DFT (PBEsol) gives ordered SrMgSi$_{0.5}$Sn$_{0.5}$ (P2$_{1}$/m) a volume per atom of 27.3 Å³ per atom.

DFT (PBEsol) gives Pt$_{3}$NiAl$_{4}$ (P4/mmm) a volume per atom of 13.7 Å³ per atom.

r2SCAN meta-GGA gives Zr4Pd3PtSnGeSi2 (Cm) a volume per atom of 19.6 Å³ per atom.

PET-MAD-S 1.6 (machine-learned potential) predicts that ordered TiRu$_{2}$Sn$_{0.75}$Ge$_{0.25}$ (Pm-3m) has a volume per atom of 14.9 Å³ per atom.

DFT-LDA predicts that WHf2S6 (P-31m) has a volume per atom of 19.3 Å³ per atom.

r2SCAN meta-GGA gives Sc$_{4}$InGeC$_{2}$ (P-6m2) a volume per atom of 17.6 Å³ per atom.

SevenNet-0 (machine-learned potential) predicts that ordered Fe$_{2}$Ga$_{0.5}$Al$_{2.5}$ (P4/mmm) (remark: doubtful: it relaxed to a cell whose proportions differ from the given one's by over 8%) has a volume per atom of 12.7 Å³ per atom.

DFT (PBEsol) predicts that ordered CdTe$_{0.25}$S$_{0.5}$Se$_{0.25}$ (Cm) has a volume per atom of 27.8 Å³ per atom.

DFT (PBEsol) predicts that ordered BePbP$_{0.5}$As$_{1.5}$ (C2) has a volume per atom of 22.3 Å³ per atom.

HSE06+D3 gives Sb$_{2}$Se$_{2}$S (Cm) a volume per atom of 26.2 Å³ per atom.

r2SCAN+D3(BJ) predicts that ordered Ta$_{0.25}$Nb$_{0.75}$Se$_{2}$ (R3m) has a volume per atom of 22.1 Å³ per atom.

BEEF-vdW gives CaMgAu5 (I-4m2) a volume per atom of 20.7 Å³ per atom.

DFT (PBEsol) predicts that Ta$_{4}$TiVO$_{12}$ (Cm) (remark: doubtful) has a volume per atom of 11.3 Å³ per atom.

SevenNet-l3i5 (machine-learned potential) gives Hf4CoAg (P4/mmm) a volume per atom of 19.1 Å³ per atom.

r2SCAN meta-GGA gives CsI2Br (Pnma) a volume per atom of 45.5 Å³ per atom.

DFT (PBEsol) predicts that SrPb2SnO (P4/mmm) has a volume per atom of 25.0 Å³ per atom.

rev-vdW-DF2 predicts that CaTaN$_{2}$ (R-3m) has a volume per atom of 12.0 Å³ per atom.

HSE06 hybrid DFT predicts that 4H-SiC has a volume per atom of 10.3 Å³ per atom. As measured, SiC (51-layer polytype, R3m) has a volume of 10.34 Å³/atom (diffraction).

r2SCAN meta-GGA gives RuPtNi$_{3}$Al$_{5}$ (P4mm) a volume per atom of 12.6 Å³ per atom.

r2SCAN meta-GGA predicts that Ba2AgSi (R3m) has a volume per atom of 41.4 Å³ per atom.

PET-OMat-S (machine-learned potential) predicts that ordered Mo$_{0.5}$W$_{0.5}$Pd$_{2}$ (Pmmn) has a volume per atom of 15.1 Å³ per atom.

PET-OMat-S (machine-learned potential) gives TiMnRuAl (F-43m) a volume per atom of 13.7 Å³ per atom.

DFT (PBEsol) gives Ca$_{2}$Mg$_{3}$Au$_{2}$Ga (Cm) a volume per atom of 22.2 Å³ per atom.

PET-OMAD-S (machine-learned potential) predicts that Ca$_{2}$Nb$_{4}$IrPt$_{3}$ (Amm2) (remark: doubtful: it relaxed to a cell whose proportions differ from the given one's by over 8%) has a volume per atom of 20.7 Å³ per atom.

DFT (PBEsol) predicts that ordered Al$_{0.5}$Ga$_{0.5}$P$_{0.25}$As$_{0.5}$Sb$_{0.25}$ (P1) has a volume per atom of 23.5 Å³ per atom.

DFT (PBEsol) gives ordered MgZn$_{2}$In$_{0.5}$Ga$_{1.5}$O$_{6}$ (Pm) a volume per atom of 11.6 Å³ per atom.

PET-OMAD-S (machine-learned potential) predicts that In$_{5}$NAs$_{3}$Sb (R3m) has a volume per atom of 26.6 Å³ per atom.

DFT (PBEsol) predicts that Ca$_{3}$LaGe$_{2}$ (Pmc2$_{1}$) has a volume per atom of 27.5 Å³ per atom.

r2SCAN meta-GGA predicts that CuNi$_{2}$GeO$_{6}$ (R3) has a volume per atom of 9.4 Å³ per atom.

DFT (PBEsol) gives ordered Pd$_{3}$PtZn$_{1.5}$Cd$_{0.5}$ (I4mm) a volume per atom of 14.5 Å³ per atom.

SevenNet-0 (machine-learned potential) predicts that SrBiO$_{2}$Br (P2$_{1}$/m) has a volume per atom of 23.9 Å³ per atom. In the lab, SrBiO2Br (Cmcm) shows a volume of 20.88 Å³/atom (diffraction).

Stillinger-Weber (force field) gives ordered Zn$_{0.5}$Hg$_{0.5}$Se$_{0.25}$Te$_{0.75}$ (Cm) a volume per atom of 29.6 Å³ per atom.